Simulation summary

LiBSiSe4 in I-4 was studied in GW (G0W0@PBEsol), where its theoretical E_gap equals 3.6 eV. Within DFT-PBEsol, tetragonal Mn₂CoPtNi₁₂ in I4/mmm, #139 is found to have a net magnetization of 1.0 Bohr magnetons per atom. Within rSCAN, CuInCr4S8 in F-43m is found to have a largest atomic spin magnetic moment of 3.055 μB. Experimentally, it has an ordered moment of 2.54 μB (A-site ordered spinel (breathing pyrochlore), for Cr, 2 K, powder neutron diffraction). Within PET-OMAD-S (machine-learned potential), tetragonal ordered Ge₀.₂₅Si₀.₇₅ in P4̄m2, #115 (remark: without LO-TO splitting) is found to have an ω_max(Γ) of 483 cm^-1. Experiment gives Ge0.25Si0.75 (diamond-type random alloy, Fd-3m) a highest zone-centre phonon of 502 cm⁻¹ (film, 300 K, Raman scattering). monoclinic BaSrHfTiO₆ in Cm, #8 (-1% uniaxial strain along [001]) was studied in PET-MAD-S 1.6 (machine-learned potential), where its E_strained − E_unstrained equals 1.070 meV per atom and its σ_uniaxial (tensile > 0) equals -2.599 GPa. An atomically thin sheet of ZrSSe was studied in HSE06@PBE, where its theoretical direct band gap equals 2.310 eV. Within r2SCAN+D3(BJ), H12CuGeN2O6 in P-1 is found to have a me* of 3.32 m0. Within DFT-PBE, an atomically thin sheet of ordered WS₁.₅Se₀.₅ (-1% biaxial strain in its plane) is found to have a mean nearest-neighbour (NN) spacing of 2.432 Å, a thickness t measured between outermost atomic centres of 3.325 Å, a minimum first-shell coordination distance d_min of W of 2.406 Å and a longest center-to-vertex distance in the W coordination polyhedron of 2.541 Å. Within PBE+D3(BJ), trigonal H₂Sb₂HfO₆ in P3̄m1, #164 (at 1.5 GPa) is found to have an a of 5.964 Å, a lattice parameter c of 5.026 Å, a crystallographic density Dx of 5.577 g/cm³, a mean nearest-neighbour (NN) spacing of 1.827 Å, a minimum first-shell coordination distance d_min of Hf of 2.051 Å and a longest center-to-vertex distance in the Hf coordination polyhedron of 2.051 Å. hexagonal RuSi₂ in P6/mmm, #191 was studied in PET-OMat-S (machine-learned potential), where its relative energy (fluorite-type polymorph taken as zero) equals 551.4 meV per atom. Within DFT-PBE, B31 NiSi is found to have a N(E) within ~0.2 eV of EF of 0.280 states/eV per atom. monoclinic Fe₂Pt₃Ni in P2/m, #10 (+1.5% shear strain between [001] and [010]) was studied in DFT-PBE, where its net magnetization equals 1.3 Bohr magnetons per atom. Within r2SCAN+D3(BJ), CdHg4SeTe4 in R-3m (remark: doubtful) is found to have a N(E) within ~0.2 eV of EF of 0.474 states/eV per atom. Within vdW-DF, monoclinic ordered GaP₀.₅As₀.₅ in Cm, #8 is found to have a hole eff. mass (directional harmonic avg.) of 0.126 m0. Within PBE+D3, tetragonal PbBi in P4/mmm, #123 is found to have a bulk elastic modulus of 45 GPa. Within DFT-PBEsol, cubic Fe in Fm3̄m, #225 is found to have an elastic stiffness coefficient c44 of 266.4 GPa, a ν_VRH of 0.248, a polycrystalline longitudinal sound velocity of 7.861 km s⁻¹, a transverse sound velocity vt of the polycrystalline aggregate of 4.552 km s⁻¹ and a ΘD (elastic) of 698.1 K. When Fe (Im-3m) is measured, the Poisson's ratio is 0.293 (293 K), the longitudinal speed of sound is 5950 m/s (polycrystal, electrolytic) and the transverse speed of sound is 3200 m/s. When Fe (phase not stated) is measured, the Debye temperature is 470 K (low temperature limit). trigonal In₉Al₂GaTe₃Se₉ in P31m, #157 (-1% biaxial strain in the (0001) plane) was studied in PBE+D3(BJ), where its εzz (z normal to the (0001) plane) equals 0.564 %. Within MACE-MPA-0 (machine-learned potential), 1T-CrSe₂ (remark: doubtful: it includes the strain energy of another functional's geometry) is found to have a formation energy per atom of -0.5 eV per atom. Ga2H3P3O9 in P63/m (on the lattice of Sc2H3P3O9) was studied in DFT-PBE, where its theoretical E_gap equals 4.4 eV. Within Stillinger-Weber (force field), Cd4S3Se in P3m1 (remark: without LO-TO splitting) is found to have an ω_max(Γ) of 375 cm^-1. Within DFT-PBE, ZrTeS5 in Amm2 is found to have a N(E) within ~0.2 eV of EF of 0.449 states/eV per atom. B2 SiRu was studied in DFT (LDA) (remark: doubtful), where its N(E) within ~0.2 eV of EF equals 0.110 states/eV per atom. tetragonal FeCo₂Ni in P4/mmm, #123 was studied in SCAN, where its N(E) within ~0.2 eV of EF equals 0.678 states/eV per atom, its mean carrier speed at the Fermi energy equals 4.204 10⁵ m/s, its spin polarisation of the electronic states near the Fermi level equals -62.28 % and its largest atomic spin magnetic moment equals 2.961 μB. Within DFT-PBEsol, Zr₂InC MAX phase in P6₃/mmc, #194 is found to have a crystallographic density Dx of 7.158 g/cm³, a mean nearest-neighbour (NN) spacing of 2.501 Å, an a of 3.331 Å, a lattice parameter c of 14.93 Å and an average distance from the Zr site to its 3 nearest neighbors of 2.283 Å. As measured, it has a density of 7.1 g/cm³ (theoretical density from lattice parameters) and a = 3.349 Å (powder, X-ray diffraction). Within DFT-PBE, monoclinic Ni₄B₃ (+2% biaxial strain in the (100) plane) is found to have an a of 6.278 Å, a unit-cell edge length b of 4.993 Å, a lattice parameter c of 8.004 Å, a crystallographic density Dx of 7.226 g/cm³, a mean nearest-neighbour (NN) spacing of 2.002 Å and a minimum first-shell coordination distance d_min of B of 1.878 Å. Experimentally, Ni4B3 (C2/c) has a = 6.428, b = 4.88, c = 7.819 Å (crystal structure refinement, on the paper's own axes). Experimentally, unstrained Ni4B3 (monoclinic, C2/c) has a density of 7.43 g/cm³ (theoretical density). Ba2OI2 in Cmmm was studied in PBE+D3(BJ), where its theoretical direct band gap equals 2.664 eV. orthorhombic V₂TaNbO₈ in Immm, #71 (+0.8% uniaxial strain along [001]) was studied in SevenNet-0 (machine-learned potential), where its E_strained − E_unstrained equals 0.238 meV per atom and its σ_uniaxial (tensile > 0) equals 0.874 GPa. trigonal La₂O₂Se in P3̄m1, #164 (+1% biaxial strain in the (10-10) plane, other dimensions held) was studied in PET-OMAD-S (machine-learned potential), where its E_strained − E_unstrained equals 1.992 meV per atom and its average in-plane normal stress (+ tensile, − compressive) equals 1.639 GPa. monoclinic ordered Hf₀.₂₅Ti₀.₇₅O₂ in C2/m, #12 was studied in DFT-PBEsol, where its theoretical E_gap equals 1.9 eV. Within DFT-PBEsol, trigonal CrCuSeTe in P3m1, #156 (-1.6% uniaxial strain along [0001]) is found to have a volume per atom of 19 Å3/atom. Within WC, cubic SrZrO₃ (at 5 GPa, started as Pm-3m) is found to have a theoretical E_gap of 3.4 eV. orthorhombic Fe₃NiB₂ in Fmm2, #42 was studied in TPSS, where its theoretical E_gap equals 0.0 eV.